Simulation summary

According to GGA-PBEsol, Ni₂SnSb (Pmmn) has a volume of 16.7 Å³/atom.
At the r²SCAN level, BaPtAl₂ (R3m) shows a volume of 25.5 Å³/atom.
According to r²SCAN, Ca₃Ag₃As₂Sb (P6̄2m) has a volume of 22.4 Å³/atom.
At the r²SCAN level, Sc₄Ni₃PtSe₁₄ (R3̄m) shows a volume of 21.0 Å³/atom.
At the GGA-PBEsol level, Ba2Pd6AlSb (R-3m) shows a volume of 22.8 Å³/atom.
At the r²SCAN+rVV10 level, Pb₄Sn₄Se₂Te₃S₃ (C2/m) shows a volume of 28.7 Å³/atom.
According to GGA-PBEsol, SrCu3Si2 (P63/mmc) has a volume of 16.5 Å³/atom.
At the DFT-LDA level, Sn₃SSe₅ (P31m) shows a volume of 24.0 Å³/atom.
According to r²SCAN, K₄SrCd₃Bi₄ (I4̄2m) has a volume of 36.5 Å³/atom.
At the GGA-PBEsol level, BaSr4Ca8 (C2/m) shows a volume of 45.3 Å³/atom.
According to GGA-PBEsol, Pb₂FeBiO₆ (C2/m) (remark: not the ground state) has a volume of 13.4 Å³/atom.
At the r²SCAN level, Li₃AgPb₄Te₄F₄ (I4̄2m) shows a volume of 22.2 Å³/atom.
According to rVV10, MnNi₂S₆ (C2/m) has a volume of 17.8 Å³/atom.
According to GGA-PBEsol, MoRu (C2) has a volume of 14.4 Å³/atom.
At the r²SCAN level, Rb₂K₂Cd₂SnSi (Amm2) shows a volume of 37.5 Å³/atom.
According to r²SCAN+rVV10, gallium(II) oxide (Immm) has a volume of 13.2 Å³/atom.
At the MACE-MPA-0 (machine-learned potential) level, Sc2ZrCo3 (P4/mmm) shows a volume of 15.7 Å³/atom.
According to MACE-MPA-0 (machine-learned potential), TiNb (Pm3̄m) has a volume of 17.6 Å³/atom.
At the MACE-MPA-0 (machine-learned potential) level, Zr₄NiCu (I422) shows a volume of 19.0 Å³/atom.
According to r²SCAN+SOC, Nb₅W₃ (Cmmm) has a volume of 17.1 Å³/atom.
At the r²SCAN level, SrAg₂Zn (R3̄m) shows a volume of 24.3 Å³/atom.
According to r²SCAN, WTiC2 (P31m) has a volume of 11.3 Å³/atom.
According to r²SCAN+D3(BJ), Ti2Te3Se3 (Pm) has a volume of 24.3 Å³/atom.
At the GGA-PBEsol level, B1 tantalum(IV) carbide shows a volume of 10.9 Å³/atom. As measured, it has a volume of 11.04 Å³/atom (diffraction).
At the GGA-PBEsol level, TbTiSi (P4/nmm) shows a volume of 19.6 Å³/atom. Experimentally, it has a volume of 20.44 Å³/atom (diffraction).
According to r²SCAN+rVV10, HfZr7Fe2Ni2As4 (Cm) has a volume of 17.5 Å³/atom.
According to MACE-MPA-0 (machine-learned potential), Y₂FeNiGe₄ (Amm2) has a volume of 18.2 Å³/atom.
At the r²SCAN level, Fe₆Ge₂P (P6̄2m) shows a volume of 12.0 Å³/atom.
According to GGA-PBEsol, Hf₃Nb₃Sn₂ (R3̄) has a volume of 19.6 Å³/atom.
At the GGA-PBEsol level, Pt3Zn2 (R-3m) shows a volume of 14.4 Å³/atom.
At the r²SCAN level, SrMg₂InGe (I4mm) shows a volume of 25.5 Å³/atom.
At the PET-OMat-S (machine-learned potential) level, Ni₅Sn₃ (Cmmm) shows a volume of 14.5 Å³/atom.